When Tb2Ni2O7 (#227) (temperature: 300, grain: 50) is calculated with r²SCAN+U, the lattice thermal conductivity along the most conductive direction at 300 K (BTE, r2SCAN+U) is 8.76 W/(m·K), the average lattice thermal conductivity of the isotopically pure crystal at 300 K (BTE, r2SCAN+U) is 8.79 W/(m·K), the 4-phonon to total scattering rate ratio τ_4ph⁻¹/τ_tot⁻¹ for heat-carrying modes (phonon BTE, r2SCAN+U, 300 K) is 8.2 %, the MFP above which phonons contribute half of κ_L at 300 K from the Boltzmann transport equation with r²SCAN+U is 92.9 nm, the lattice thermal conductivity along the a axis at 300 K from the Boltzmann transport equation with r2SCAN+U is 8.76 W/(m·K) and the lattice contribution to the thermal conductivity along b at 300 K (Peierls–Boltzmann equation, r2SCAN with a Hubbard U correction) is 8.76 W/(m·K).
When AuGa2 (#225) is calculated with r²SCAN, the formation energy from the elements is -0.23 eV atom⁻¹.
When Cu4Au7Ge (P4/mmm) is calculated with r²SCAN, the modulus of rigidity (G) is 22 GPa and the tensile modulus is 62 GPa.
When CuAu3Ga3AlTe8 (#81) is calculated with r²SCAN, the magnetic moment per atom is 0.00 μB per atom.
We ran DD-r²SCANH with spin-orbit coupling on HgIn2Te4 (#19) and found that its calculated E_gap is 1.08 eV. In experiments on HgIn2Te4 (phase not stated), the band gap is 0.9 eV (indirect).
When the (011) surface of RbNbSe3 (P212121) is calculated with r²SCAN+rVV10, the surface energy is 0.34 J m⁻².
When HgB2S2 (#164) (element: Hg) is calculated with a learned potential, harmonic, on a structure that the potential relaxed and DFT didn't, the minimum optical mode frequency at Γ from a machine-learning force field (MLFF, imaginary modes negative) is 11 cm⁻¹, the ML-potential frequency of the top Gamma-point phonon excluding the LO shift is 1047 cm⁻¹, the lowest vibrational wavenumber among modes that double the unit cell (machine-learned force field, negative when imaginary) is 6 cm⁻¹, the frequency of the most unstable phonon mode with a machine-learned interatomic potential (negative, or 0 if all modes are stable) is 0 cm⁻¹, the highest phonon frequency from a machine-learned interatomic potential is 1047 cm⁻¹ and the MLIP-predicted mean phonon wavenumber is 416 cm⁻¹.
We ran GGA-PBEsol on Sc4TiN5 (#87) and found that its density ρ is 4.63 g/cc, its E_hull (compound itself excluded from the hull) is 7 meV atom⁻¹ and its DOS at the Fermi level is 0.17 per eV per atom.
When a (100)-oriented Ag2AuGe5P6 surface (#121) is calculated with r²SCAN+rVV10, the work function Φ is 4.86 eV.
We ran r²SCAN on Ca2BiMnTe4 (Imma) and found that its density ρ is 5.67 g/cc, its E_hull (compound itself excluded from the hull) is 124 meV atom⁻¹, its cohesive energy of the solid is 3.39 eV atom⁻¹ and its DOS at the Fermi level is 0.22 per eV per atom.
We ran r²SCAN+rVV10 on a (01-11)-oriented SrAl2Ge2 surface (#164) and found that its surface energy is 0.72 J m⁻².
When lanthanum orthotantalate (#13) is calculated with r²SCAN, at 300 K with vibrations, the phonon-corrected volume V at 300 K from the r2SCAN meta-GGA is 13.94 A^3/atom. As measured, LaTaO4 (Cmc21) has a volume of 13.70 Å³/atom (diffraction).
When Ti6Fe7 (I4/mmm) (double counting: fixed, bands: r2scan, kelvin: 600) is calculated with r²SCAN+DMFT at 600 K with a fixed double counting (remark: with mostly assumed scattering), the paramagnetic DMFT electronic thermal conductivity at 600 K is 13.9 W/(m·K).
When the (0001) surface of LiGaGe2Si5As2 (P31m) is calculated with r²SCAN+rVV10 (remark: may be polar), the surface energy is 0.57 J m⁻².
When AcHO (Pnma) is calculated with r²SCAN, the compression modulus is 80 GPa.
We ran r²SCAN on SnSi2N2 (#36) and found that its modulus of rigidity (G) is 75 GPa and its tensile modulus is 180 GPa.
When NaCdBSe3 (#2) is calculated with r²SCANh, the formation energy from the elements is -0.64 eV atom⁻¹.
We ran GGA-PBEsol on ordered Mg0.5Zn0.5O (#156) and found that its density ρ is 4.27 g/cc and its E_hull (compound itself excluded from the hull) is 53 meV atom⁻¹.
We ran HSE06 on Mg2Al2Ta2O9 (#165) and found that its calculated E_gap is 1.88 eV.
When Na3AgCu4O8 (#25) is calculated with r²SCAN+U, the 4-phonon to total scattering rate ratio τ_4ph⁻¹/τ_tot⁻¹ for heat-carrying modes (phonon BTE, r2SCAN+U, 300 K) is 18.0 %.
When Rb10Cu2Cd3Sn3Sb2 (Cmcm) is calculated with HSE06, the calculated minimum vertical gap between the valence and conduction bands is 0.69 eV and the calculated band gap with SOC is 0.69 eV.
We ran r²SCAN+rVV10 on diantimony triselenide (#12) and found that its density ρ is 5.75 g/cc, its E_hull (compound itself excluded from the hull) is 16 meV atom⁻¹ and its cohesive energy of the solid is 3.01 eV atom⁻¹. Experimentally, Sb2Se3 (Pnma) has a cohesive energy of 2.82 eV per atom (heats of formation). Experimentally, Sb2Se3 (orthorhombic, Pnma) has a density of 5.81 g/cm³ (298 K).
When Lu2Ta3N4 (#194) (compare: mixture) is calculated with RPBE, the electronic band gap from the Hammer–Hansen–Nørskov (RPBE) functional is 0.00 eV.
When BaPt3 (#166) is calculated with r²SCAN, the magnetic moment per atom is 0.00 μB per atom.
We ran r²SCAN+rVV10 on CsInTe2 (#15) and found that its cell volume per atom is 42.9 A^3/atom. Measurements on it find a volume of 42.56 Å³/atom (293 K, diffraction).
We ran r²SCAN+D4 on NbSI2 (C2) and found that its compression modulus is 20 GPa.
We ran r²SCAN on Ag2B4O7 (#43) (temperature: 300) and found that its lattice thermal conductivity along [001] at 300 K obtained by solving the BTE with r2SCAN force constants is 0.65 W/(m·K).
We ran r²SCAN on MAX-phase Ti2GaC (spin-orbit: if heavy) and found that its ρ_ph(300 K) along the best-conducting direction (r2SCAN, SOC-corrected where applicable) is 10.80 μΩ cm, its resistivity anisotropy ρ_max/ρ_min (r2SCAN, with any spin-orbit correction) is 4.91, its ρ_ph(77 K) from Ziman's formula (r2SCAN, with any SOC correction) is 1.55 μΩ cm, its d ln ρ_e-ph/dT at T = 300 K (r2SCAN, SOC-corrected where applicable) is 0.419 % per K, its r2SCAN Drude scattering time τ of electrons at 300 K, including any SOC correction is 22.3 fs and its intraband plasma energy at the r2SCAN level is 3.87 eV.
We ran r²SCAN on V6ON5 (#189) and found that its electron-phonon resistivity at 300 K is 11.7 μΩ cm.
When ordered AgTa0.5Nb0.5S2 (#187) is calculated with HSE06, the magnetic moment per atom is 0.00 μB per atom.
We ran r²SCAN+rVV10 on ScAl5C4O (#160) and found that its compression modulus is 174 GPa.
When MnCo (#221) is calculated with r²SCAN, the density ρ is 8.25 g/cc, the cohesive energy of the solid is 4.08 eV atom⁻¹ and the DOS at the Fermi level is 0.738 per eV per atom.